First-principles data

crystal; space group; case; theory; remark; result; measured
Cd3SeTe3Zn; R3m; -2.25% biaxial strain in the (10-10) plane, other dimensions held; r²SCAN; -; frequency of the lowest Γ-point optical mode (negative values denote imaginary frequencies) 20.05 cm⁻¹; -
Mo4GeSn3; P-6m2; -; MACE-MPA-0 (machine-learned potential); doubtful: it relaxed to a cell whose proportions differ from the given one's by over 8%; frequency of the lowest Γ-point optical mode (negative values denote imaginary frequencies) -31.62 cm⁻¹; -
HgSnN2; I-42d; -; optB88-vdW; -; frequency of the lowest Γ-point optical mode (negative values denote imaginary frequencies) 58.12 cm⁻¹; -
As2LuO8Sc; I-4m2; +3% shear strain between [001] and [100]; PBEsol; -; "frequency of the lowest Γ-point optical mode (negative values denote imaginary frequencies) 83.12 cm⁻¹; ⟨ε∞⟩ 3.975; n∞ (orientational average) 1.994"; -
AlCa2SiZn2; P-6m2; -; PBEsol; -; frequency of the lowest Γ-point optical mode (negative values denote imaginary frequencies) -53.85 cm⁻¹; -
Bi2CaMg2; P-3m1; -; PBEsol; -; "frequency of the lowest Γ-point optical mode (negative values denote imaginary frequencies) 57.73 cm⁻¹; lattice thermal conductivity at 300 K, averaged over x, y and z 4.064 W/m·K; lattice thermal conductivity perpendicular to the c axis at 300 K 3.971 W/m·K; κL,c(300 K) 4.249 W/m·K; average κL at 300 K (isotopically pure) 4.083 W/m·K"; thermal conductivity = 2.9 W/(m K) (polycrystal, 302 K, less the electrons' part), thermal conductivity = 2.91 W/(m K) (polycrystal, 295 K, less the electrons' part, measured total less Wiedemann-Franz electronic part)
O12Sc5WY; P1; +2% biaxial strain in the (001) plane; PBEsol; -; "frequency of the lowest Γ-point optical mode (negative values denote imaginary frequencies) 110.7 cm⁻¹; ⟨ε∞⟩ 5.159; n∞ (orientational average) 2.271"; -
CdZn2STe2; I-4m2; +3% uniaxial strain along [001]; vdW-DF-C09; -; frequency of the lowest Γ-point optical mode (negative values denote imaginary frequencies) 35.99 cm⁻¹; -
AlGa2PSb2; P3m1; -1% biaxial strain in the (10-10) plane; PBEsol; -; frequency of the lowest Γ-point optical mode (negative values denote imaginary frequencies) 40.57 cm⁻¹; -
Nb2Si2Zr; P4/mbm; -; HSE06; -; frequency of the lowest Γ-point optical mode (negative values denote imaginary frequencies) 125.8 cm⁻¹; -
NbV2W5; I4/mmm; -; PET-OMAD-S (machine-learned potential); -; frequency of the lowest Γ-point optical mode (negative values denote imaginary frequencies) 134.8 cm⁻¹; -
O4Sr; C2/c; -; SevenNet-0 (machine-learned potential); doubtful: it relaxed to a cell whose proportions differ from the given one's by over 8%; frequency of the lowest Γ-point optical mode (negative values denote imaginary frequencies) 13.26 cm⁻¹; -